Simulation summary

Formula  Symmetry  System  Theory  Remark  Result  expt.
La2PbSnO6  R-3  -  DFT (PBEsol)  -  lattice constant a 6.153 Å; lattice constant c 14.53 Å; density 7.316 g/cm³; mean distance to the nearest neighbour 2.180 Å; shortest distance from Sn to its first shell of neighbours 2.086 Å; longest distance from Sn to its first shell of neighbours 2.086 Å  -
tetragonal BaCaHf2O6  P4/mmm, no. 123  -  DFT (PBEsol)  -  formation energy -3.42 eV per atom  -
Pt2Si3  P-3m1  -  LAK  -  computed band gap 0.00 eV  -
CdZnSSe  P3m1  -1% biaxial strain in the (0001) plane  DFT (PBEsol)  -  volume 23.2 Å³ per atom  -
trigonal GaBP2  P3m1, no. 156  -1% biaxial strain in the (0001) plane  DFT (LDA)  -  volume 15.0 Å³ per atom  -
cubic Li2O  Fm-3m, no. 225  +1.6% biaxial strain in the (111) plane, other dimensions held  HSE06@PBE  -  computed smallest direct gap 6.825 eV  -
rhombohedral Mg2AsCl  R3m, no. 160  -  PBE+D3(BJ)  -  density 2.588 g/cm³; mean distance to the nearest neighbour 2.525 Å; lattice constant a 4.355 Å; lattice constant c 18.63 Å; mean distance from the Cl site to its 3 nearest neighbours 2.641 Å  -
tetragonal SrZnHf2O6  P4/mmm, no. 123  -  DFT (LDA)  -  volume 13.0 Å³ per atom  -
orthorhombic MnCoPdNi  Pmmm, no. 47  -3% biaxial strain in the (100) plane  DFT (LDA)  -  density of states within about 0.2 eV of the Fermi level 1.487 states/eV per atom; mean Fermi velocity 2.148 10⁵ m/s; spin polarisation near the Fermi level -6.28 %; largest spin moment on one atom 3.013 μB  -
trigonal HfV2N3  P-3m1, no. 164  -  PET-OMAD-S (machine-learned potential)  -  formation energy -1.40 eV per atom  -
MgAgAs-type LuNiSb  -  -  DFT (PBEsol)  -  shear modulus (Hill average) 68.46 GPa; Young's modulus (Hill average) 169.8 GPa; elastic constant C11 214.7 GPa; elastic constant C12 55.77 GPa; elastic constant C44 61.96 GPa  -
monoclinic CrTaTe4  P2/m, no. 10  -1% uniaxial strain along [010]  rev-vdW-DF2  -  density of states within about 0.2 eV of the Fermi level 0.393 states/eV per atom; spin polarisation near the Fermi level -8.21 %; largest spin moment on one atom 2.657 μB; energy relative to the unstrained cell 0.451 meV/atom; uniaxial stress, positive in tension -0.620 GPa  -
hexagonal Sc2GaAlO6  P-6m2, no. 187  -2.4% uniaxial strain along [11-20]  DFT (PBEsol)  -  computed smallest direct gap 3.369 eV  -
bismoclite (BiOCl)  -  +3% uniaxial strain along [110]  PBE+D3(BJ)  without LO-TO splitting  highest zone-center phonon frequency 453 cm⁻¹  -
hexagonal WN  P63mc, no. 186  -  r2SCAN+rVV10  -  density of states within about 0.2 eV of the Fermi level 0.660 states/eV per atom; mean Fermi velocity 3.715 10⁵ m/s  -
Ba2SrHf3O9  Cmmm  at 5 GPa  DFT (r2SCAN)  -  lattice constant a 5.812 Å; lattice constant b 17.42 Å; lattice constant c 4.107 Å; density 8.320 g/cm³; mean distance to the nearest neighbour 2.217 Å; mean distance from the Hf site to its 6 nearest neighbours 2.054 Å  -
SnSSe  Cc  +1.6% uniaxial strain along [010]  MACE-MPA-0 (machine-learned potential)  -  volume 31.6 Å³ per atom  -
Cu3AsP2Cl2  Fmm2  -  DFT (PBE)  -  density of states within about 0.2 eV of the Fermi level 0.438 states/eV per atom  -
cubic La3Pt3Sb4  I-43d, no. 220  -  PET-MAD-S 1.6 (machine-learned potential)  without LO-TO splitting  highest zone-center phonon frequency 146 cm⁻¹  -
rhombohedral NiAl5  R-3c, no. 167  -  DFT (PBE)  -  density of states within about 0.4 eV of the Fermi level 0.482 states/eV per atom  -
AlInGa4P4As2  Cm  +1% biaxial strain in the (100) plane  hybrid DFT (HSE06)  -  computed band gap 1.90 eV  -
monoclinic HfO2  P21/c  -0.75% biaxial strain in the (001) plane  HSE06@PBE  -  computed band gap 5.93 eV  unstrained HfO2 (P21/c): band gap = 5.9 eV
monoclinic Pt4PdNi3Si8  Pm, no. 6  -  DFT (LDA)  -  lattice constant a 5.393 Å; lattice constant b 3.455 Å; lattice constant c 11.61 Å; density 9.881 g/cm³; mean distance to the nearest neighbour 2.335 Å; β of the conventional cell 90.21 °  -
ordered InTe0.25S0.75  -  sheet, +2% biaxial strain in its plane  HSEsol  -  computed band gap 2.39 eV  -